DFT results

- IrCu (space group P4mm): OFR2 density of states within about 0.2 eV of the Fermi level 0.957 states/eV per atom
- Na<sub>2</sub>YBiTe<sub>3</sub>Se (space group Pm), +2% biaxial strain in the (010) plane: DFT (r2SCAN) energy relative to the unstrained cell 4.646 meV/atom, mean in-plane stress, positive in tension 1.157 GPa
- Li<sub>3</sub>Cl<sub>2</sub>At (space group Imm2), +1.2% biaxial strain in the (001) plane: hybrid DFT (HSE06) volume 25.1 Å³/atom
- zinc-blende AlSb, -3.6% biaxial strain in the (001) plane: PBEsol+SOC calculated band gap 0.59 eV; vs measured: unstrained AlSb (F-43m): band gap 1.6 eV
- K<sub>4</sub>H<sub>2</sub>ClBr (space group P2/m), -1.5% biaxial strain in the (001) plane: DFT-PBEsol volume 27.2 Å³/atom
- SnTe (space group Cmcm): HSE06+D3(BJ) (remark: without LO-TO splitting) highest zone-center phonon frequency 214 cm-1
- PdCuMg<sub>2</sub> (space group P4/mmm): hybrid DFT (HSE06) shear modulus (Hill average) 33.03 GPa, Young's modulus (Hill average) 87.32 GPa, elastic constant C11 141.2 GPa, elastic constant C12 30.74 GPa, elastic constant C13 71.94 GPa, elastic constant C33 104.0 GPa
- CaYCu<sub>2</sub>Ge<sub>2</sub> (space group P-3m1): DFT-PBEsol density of states within about 0.2 eV of the Fermi level 0.569 states/eV per atom, shear modulus (Hill average) 46.77 GPa, Young's modulus (Hill average) 116.1 GPa, elastic constant C11 175.8 GPa, elastic constant C12 42.26 GPa, elastic constant C13 54.26 GPa
- ScWB<sub>2</sub> (space group Amm2): optB88-vdW (remark: doubtful: it includes the strain energy of another functional's geometry) formation energy -0.56 eV/atom
- Ga<sub>4</sub>NPAs<sub>2</sub> (space group Pm): rSCAN (remark: doubtful: it includes the strain energy of another functional's geometry) formation energy -0.35 eV/atom
- InGaSb<sub>2</sub>O<sub>8</sub> (space group P-1): hybrid DFT (HSE06) calculated band gap 2.94 eV
- W<sub>2</sub>RuAg (space group Cmmm): SOGGA11 formation energy 0.44 eV/atom
- CdBe<sub>3</sub>S<sub>4</sub> (space group R3m), at 0.5 GPa: r²SCAN+rVV10 volume 16.6 Å³/atom
- LiGeP (space group R3m): hybrid DFT (HSE06) calculated smallest direct gap 2.059 eV
- Ga<sub>2</sub>Al<sub>2</sub>Te<sub>5</sub>Se (space group Cm): rVV10 bulk modulus 32 GPa
- BaAu<sub>5</sub> (space group P6/mmm): DFT (r2SCAN) density of states within about 0.4 eV of the Fermi level 0.392 states/eV per atom, highest zone-centre vibration of the computed cell 163.3 cm⁻¹